| Formula | Symmetry | Case | observed | Functional | Remark | Result |
|---|---|---|---|---|---|---|
| orthorhombic Zr₁₁Ir₄Zn₉ | #65 | 193Ir Mössbauer spectrum | - | r2SCAN | - | electric quadrupole splitting at the iridium nucleus 5.58 mm/s; Ir-site Vzz 34.1 ×10²¹ V/m²; asymmetry parameter of the electric field gradient at Ir 0.61 |
| monoclinic Ba₃Mg₂Ga₄ | #12 | - | - | r2SCAN | - | formation energy per atom -0.37 eV/atom |
| trigonal GeAs₄Te₇ | #164 | electrons | - | r2SCAN+SOC | The undoped crystal's own electrons and holes change the coefficient by 10 μV/K or more up to 10¹⁸ per cm³ at 300 K, up to 10¹⁹ at 600 K and up to 10²⁰ at 900 K, and the second set's often at heavier doping and lower temperature too. Those values, of which some even have their sign reversed, hang on the gap, and on giving electrons and holes the same relaxation time. r2SCAN usually makes a gap too narrow | Seebeck coefficient (1e+18 cm⁻³ doping, 600 K) 17 μV/K; Seebeck coefficient (1e+19 cm⁻³ doping, 600 K) -104 μV/K |
| calcite-type ScBO₃ | - | boron interstitial, under the most favorable growth conditions for the defect | - | r2SCAN with HSE06 band edges | - | formation energy (charge +3, Fermi level at VBM) -7.81 eV; formation energy (charge +2, Fermi level at VBM) -3.19 eV; formation energy (charge +1, Fermi level at VBM) -0.32 eV; formation energy (charge -1, Fermi level at VBM) 10.05 eV |
| orthorhombic SrMg₅Au₂ | #71 | - | - | r2SCAN | - | Au-site Vzz -6.33 ×10²¹ V/m²; asymmetry parameter of the electric field gradient at Au 0.23 |
| hexagonal Zr₃Co₂Au₃ | #189 | 197Au Mössbauer spectrum | - | r2SCAN | - | electric quadrupole splitting at the gold nucleus 3.49 mm/s; Au-site Vzz 32.6 ×10²¹ V/m²; asymmetry parameter of the electric field gradient at Au 0.23 |
| monoclinic CuIrS₄ | #14 | - | - | r2SCAN | - | magnitude of CQ(Ir) 109 MHz; highest Ir NQR frequency 60.8 MHz |
| tetragonal Ba₈Bi₄OF₂ | #139 | electrons | - | r2SCAN+SOC | The undoped crystal's own electrons and holes change the coefficient by 10 μV/K or more up to 10¹⁹ per cm³ at 300 K, up to 10²⁰ at 600 K and up to 10²⁰ at 900 K, and the second set's often at heavier doping and lower temperature too. Those values, of which some even have their sign reversed, hang on the gap, and on giving electrons and holes the same relaxation time. r2SCAN usually makes a gap too narrow. HSE06 gives these bands a gap of 0.38 eV | max. power factor/τ (Seebeck magnitude ≥ 100 μV/K, T = 600 K) 3.6 ×10¹⁰ W/(m K² s) |
| NbAs(001)/ZnSe(100) | - | - | - | r2SCAN+rVV10 | - | minimum interfacial distance 2.66 Å; interface dipole Δ -0.70 eV |
| tetragonal PrOBr | #129 | nitrogen on the oxygen site, under the most favorable growth conditions for the defect | - | r2SCAN+rVV10 with HSE06 band edges | - | formation energy with the Fermi level at midgap 0.87 eV |
| Rb3Ce3USe8 | R-3m | - | - | r2SCAN+rVV10 | - | μ_Ce 1.01 μB; μ_U 2.00 μB |
| SrAu2Ga5 | Immm | 197Au Mössbauer spectrum | - | r2SCAN | - | electric quadrupole splitting at the gold nucleus 0.91 mm/s; Au-site Vzz 8.48 ×10²¹ V/m²; asymmetry parameter of the electric field gradient at Au 0.30 |
| monolayer SnSe supported on Ca₂N | - | - | - | r2SCAN+rVV10 | the sheet didn't stay whole | interfacial separation d_int 2.446 Å |
| rhombohedral perovskite LaAlO₃ | - | magnesium–vacancy complex (Mg_Al–Va_Al) | - | PBE0 | the host may rearrange around Mg_Al–v_Al(0); a level of Mg_Al–v_Al may be missing | trap level Et − Ev (0/2-) 1.72 eV |
| monoclinic perovskite BiMnO₃ | #15 | - | band gap 0.9 eV (monoclinic distorted perovskite, powder, soft X-ray emission and absorption) | HSEsol | - | computed smallest valence-to-conduction band separation at the same k-point 2.07 eV |
| orthorhombic Sr₂HgSbAs | #36 | - | - | r2SCAN+rVV10 shifted to the HSE06 gap | - | direct-transition absorption onset at α = 10 × 10⁴ cm⁻¹ 1.51 eV |